First-principles data

- HfSnSSe3 [P3m1], ε_biax = +1% in the (0001) plane: r2SCAN+D3(BJ) unit cell dimension a 3.781 Å, unit-cell parameter c 12.20 Å, mass per unit volume 6.225 g cm⁻³, mean nearest-neighbor separation 2.654 Å, min. Hf–1NN distance 2.669 Å, d_max from Hf to its first coordination shell 2.672 Å
- TaW2MoS8 [P-6m2], +1% biaxial strain in the (0001) plane: PBE+D3(BJ) unit cell dimension a 3.222 Å, unit-cell parameter c 24.02 Å, mass per unit volume 6.929 g cm⁻³, mean nearest-neighbor separation 2.427 Å, min. W–1NN distance 2.421 Å, d_max from W to its first coordination shell 2.422 Å
- orthorhombic tridymite (silica) [C2221]: DFT (PBE) unit cell dimension a 5.044 Å, unit-cell edge length b 8.923 Å, unit-cell parameter c 8.378 Å, mass per unit volume 2.117 g cm⁻³, mean nearest-neighbor separation 1.620 Å, min. Si–1NN distance 1.616 Å [measured: a = 5.034, b = 8.755, c = 8.212 Å (diffraction, on the paper's own axes), density = 2.26 g/cm³ (α-tridymite, natural mineral)]
- AuAlCr4S8 [F-43m], spins ferromagnetic: DFT (PBE) unit cell dimension a 10.09 Å, mass per unit volume 4.454 g cm⁻³, mean nearest-neighbor separation 2.347 Å